DFT results

YP3O9 (P21/m), (001) surface, ending in YO over O and P, from the bulk band edges by hybrid DFT (HSE06) -> EA 0.00 eV
(100)-oriented monoclinic Hf1 Se3 surface (P2₁/m), outermost layer Se, subsurface Se and Hf, from the bulk band edges by hybrid DFT (HSE06) -> EA 4.48 eV
(001)-oriented monoclinic Mo2 O16 P4 Sr1 surface (P2₁/c), outermost layer O, subsurface O, P and O, from the bulk band edges by hybrid DFT (HSE06) -> EA 5.07 eV
(001)-oriented monoclinic ordered Ge₀.₃₁₂₅Si₀.₆₈₇₅ surface (Cm), outermost layer Si, subsurface Si, Ge, Si, Si, Si, Si, Si and Si, from the bulk band edges by hybrid DFT (HSE06) -> EA 3.97 eV
(111)-oriented orthorhombic Al1 O8 Sr4 Ta1 surface (Cmmm), outermost layer a half layer of O, subsurface 2 Sr, from the bulk band edges by hybrid DFT (HSE06) -> EA -0.08 eV
(001)-oriented tetragonal Al1 In1 Mn1 Se4 surface (I4̄), outermost layer a half layer of Al, subsurface 2 Se, from the bulk band edges by hybrid DFT (HSE06) -> EA 4.90 eV
(001)-oriented beta-CrPO₄ surface, outermost layer a half layer of Cr, subsurface O, from the bulk band edges by r²SCAN+U -> EA 3.37 eV
(001)-oriented monoclinic Co1 O2 surface (C2/m), outermost layer O, subsurface Co, from the bulk band edges by hybrid DFT (HSE06) -> EA 7.04 eV
(010)-oriented orthorhombic Mn2 O5 Sr2 surface (Pbam), outermost layer O, subsurface Sr, from the bulk band edges by r²SCAN+U -> EA 3.35 eV
(100)-oriented tetragonal ordered Hg₀.₅Zn₀.₅Te surface (P4̄m2), outermost layer a half layer of ZnTe, subsurface HgTe, from the bulk band edges by hybrid DFT (HSE06) -> EA 4.56 eV
(110)-oriented tetragonal Ag1 In1 Te4 Zn2 surface (I4̄2m), outermost layer AgInTe₂, subsurface Zn₂Te₂, from the bulk band edges by r²SCAN+rVV10 -> EA 4.11 eV
(210)-oriented pyrite-type MgTe₂ surface, outermost layer a half layer of Mg, subsurface Te, from the bulk band edges by hybrid DFT (HSE06) -> EA 3.81 eV
(021)-oriented monoclinic Bi1 Gd1 O4 surface (C2/c), outermost layer a half layer of O, subsurface O, a half layer of O and O, from the bulk band edges by DFT (r2SCAN) -> EA 5.33 eV
(100)-oriented orthorhombic Ni1 O3 Se1 surface (Pnma), outermost layer 2 O, subsurface O, from the bulk band edges by hybrid DFT (HSE06) -> EA 3.90 eV
(001)-oriented orthorhombic Ba2 O3 Sr1 surface (Immm), outermost layer Ba, subsurface O, from the bulk band edges by DFT (r2SCAN) -> EA 0.40 eV
(010)-oriented orthorhombic In1 Se1 surface (Pnnm), outermost layer Se, subsurface In, from the bulk band edges by r²SCAN+rVV10 -> EA 5.26 eV; vs observed: In1 Se1 (layered, R3m): electron affinity 4.45 eV (few layers)